Crystal & Symmetry & Case & Theory & Remark & Result & experimental value \\
\hline
HgCd & R-3m & (11-20) surface, 10.6 Å film & GGA-PBE & - & calculated electronic band gap 0.00 eV & - \\
orthorhombic LiC & Immm & - & r²SCAN & - & atomic volume 11.8 Å^3/atom & volume 11.99 Å³/atom (diffraction) \\
cubic SrHfO3 & Pm-3m & - & PW91 & - & atomic volume 14.3 Å^3/atom & - \\
monoclinic SnGeS2Se2 & Pm & - & r²SCAN & doubtful & direction-averaged hole mass m_h (harmonic mean) 0.562 m_e & - \\
tetragonal In5AsSb4 & I-4m2 & (100) facet, 9.3 Å thin film & r²SCAN & doubtful: it includes the strain energy of another functional's geometry & γ_surf 0.44 J/m² & - \\
monoclinic Re2SiGe & P21 & (100) facet, 9.7 Å thin film & GGA-PBE & - & mean nearest-neighbour distance 2.480 Å; separation of the film's two opposite outermost atomic planes 8.702 Å; shortest interatomic contact 2.441 Å & - \\
In2GaNAs2 & P3m1 & neutral In-on-Ga antisite, 24-atom cell, from the pure elements & r²SCAN & doubtful: it includes the strain energy of another functional's geometry & energy of formation 0.55 eV & - \\
hexagonal NbB2 & - & C(B) center, 6.25% C-doped, under +1.2% (0001) epitaxial strain & GGA-PBEsol & - & unit-cell parameter a 3.133 Å; unit cell dimension c 3.265 Å; average distance from the impurity site to the 3 nearest atoms 1.761 Å; relative variation of the volume per atom 0.314 % & - \\
orthorhombic ZrTiSi4 & F222 & (110) facet, 4.3 Å thin film & GGA-PBE & - & workfunction 3.29 eV & - \\
tetragonal Co3Pd2 & I4/mmm & (110) facet, 5.5 Å thin film & GGA-PBEsol & - & mean nearest-neighbour distance 2.447 Å; separation of the film's two opposite outermost atomic planes 3.838 Å; shortest interatomic contact 2.291 Å & - \\
orthorhombic WMoO6 & Pmc21 & ultrathin sheet, 2L & r2SCAN+rVV10 & - & cleaving energy 0.45 J/m² & - \\
monoclinic HfNiGeSi & P21/m & (010) facet, 3.7 Å thin film & GGA-PBE & - & workfunction 4.44 eV & - \\
rhombohedral Cd5SeTe4 & R3m & (010) facet, 6.9 Å thin film & SevenNet-0 (machine-learned potential) & - & γ_surf 0.19 J/m² & - \\
monoclinic Hf2VTiSi4 & Pm & Sc(V) center, 1 out of 4 & GGA-PBEsol & - & unit-cell parameter a 5.083 Å; b 3.685 Å; unit cell dimension c 6.639 Å; average distance from the impurity site to the 7 nearest atoms 2.703 Å; relative variation of the volume per atom 1.623 % & - \\
monoclinic Ti4NbN5 & C2/m & V(N)^{×} center (next to 1 Nb and 5 Ti), 30-site supercell, all Δμ = 0 relative to the elemental phases & PET-MAD-S 1.6 (machine-learned potential) & - & energy of formation 2.26 eV & - \\
cubic TaC & F-43m & (110) facet, 8.5 Å thin film & r2SCAN+SOC & - & N(E) within ~0.2 eV of E_F 0.249 states/eV per atom & - \\
ReSTe & #119 & neutral antisite S on the Re sublattice, calculated in a cell of 24 atoms & GGA-PBE & - & mean outward displacement of first-shell atoms from the defect site -0.236 Å; maximum host-atom displacement 0.265 Å & - \\
SnPtS2Se2 & P2/m & neutral Pt-on-Se antisite, 24-atom cell, from the pure elements & rev-vdW-DF2 & - & energy of formation 1.17 eV & - \\
Sn2Ge5Si & R3m & - & GGA-PBEsol & - & N(E) within ~0.4 eV of E_F 0.090 states/eV per atom & - \\
zinc-blende CuCl & F-43m & - & PET-OMAD-S+D3(BJ) (machine-learned potential) & - & atomic volume 17.9 Å^3/atom & volume 19.90 Å³/atom (diffraction) \\
orthorhombic CsBC7 & Amm2 & V(Cs)^{×} center, 36-site supercell, all Δμ = 0 relative to the elemental phases & GGA-PBEsol & - & energy of formation 1.94 eV & - \\
hexagonal NbVMo2S8 & P-6m2 & neutral interstitial vanadium, periodic cell with 36 atoms & vdW-DF2 & - & N(E) within ~0.4 eV of E_F 0.385 states/eV per atom; degree of spin polarisation around E_F -6.62 %; net spin magnetic moment per cell 4.507 μB; largest single-site spin moment (m_max) 2.004 μB & - \\
monoclinic Nb2W2S7Se & Pm & - & PBE+D3(BJ) & doubtful & N(E) within ~0.4 eV of E_F 0.448 states/eV per atom & - \\
monoclinic WMo2Ge4Si2 & C2/m & - & GGA-PBEsol & - & shortest interatomic contact 2.607 Å & - \\